formula & symmetry & case & theory & result & experimental value \\
\hline
KIr2P2 & I4/mmm & wavelength: 633, thickness: 10 & GGA-PBEsol & b* -5; chroma C* 5; solar absorptance of a flat surface 61 %; light transmittance τ$_v$ for a 10-nm-thick layer 39 %; hyperbolic bandwidth 0.31 eV & - \\
TlAs & R$\bar{3}$m & - & GGA-PBE & V/N 27.5 Å^3/atom & - \\
Sr$_5$Mg$_6$Hg$_4$P$_{10}$ & C2/m & - & r2SCAN, averaged at 300 K & ⟨m$_h$*⟩ 0.39 m₀ & - \\
BaGa$_2$Te$_4$ & Cccm & - & r2SCAN+rVV10, averaged at 300 K & ⟨m$_h$*⟩ 0.77 m₀ & - \\
Rb$_2$PbO$_3$ & Cmc2$_1$ & - & r2SCAN+rVV10 & V/N 20.0 Å^3/atom & volume 20.34 Å³/atom (diffraction) \\
NiRhH$_2$ & R$\bar{3}$m & - & r²SCAN & highest zone-centre vibrational wavenumber excluding the longitudinal-optical (LO) shift 841 cm⁻¹; min. optical phonon freq. 115 cm⁻¹; frequency of H vibrating in phase with its periodic images 510 cm⁻¹ & - \\
KNaCl$_2$ & Imma & - & r²SCAN & density 2.05 g cm⁻³; energy relative to the most stable decomposition products 39 meV/atom; cohesion energy 3.26 eV atom⁻¹ & Na0.5K0.5Cl (alloy, Fm-3m): density 2.0538 g/cm³ (X-ray density from lattice constant) \\
Ni$_4$P$_3$S$_5$ & R3 & - & r²SCAN & hyperbolic bandwidth 0.00 eV; chroma C* 4; lightness in CIE L*a*b* colour space 71; a* 0.00; b* -4; smallest principal value of ħω_p 1.42 eV & - \\
ZnTiN2 & Pna21 & - & r2SCAN, averaged at 300 K & ⟨m$_h$*⟩ 1.66 m₀ & - \\
Ba2UO2Br2F4 & I4/mmm & - & r²SCAN & magnetization M 0.00 μB per atom & - \\
Ag$_3$MoO$_3$F$_3$ & R3 & - & r²SCAN & formation energy -1.58 eV atom⁻¹ & - \\
TiPd$_3$ & P6$_3$/mmc & - & r²SCAN & calculated E$_{gap}$ 0.00 eV & - \\
BaAs$_3$ & C2/m & - & r2SCAN+rVV10 & hyperbolic bandwidth 0.00 eV; chroma C* 2; lightness in CIE L*a*b* colour space 69; a* -2; b* 1; solar absorptance of a flat surface 64 % & - \\
NaSbF6 & R-3 & - & r2SCAN, with polar phonons by Feynman's polaron & electron large-polaron effective mass 2.618 m₀ & - \\
CaHI & P4/nmm & - & derived from HSE06+D3 and from r2SCAN's bands with HSE06+D3's correction to the gap (with spin-orbit coupling) & calculated E$_{gap}$ with SO coupling 3.74 eV & - \\
CdGeN$_2$ & P4$_1$2$_1$2 & - & r²SCAN & density 6.56 g cm⁻³; energy relative to the most stable decomposition products 46 meV/atom; cohesion energy 3.69 eV atom⁻¹ & - \\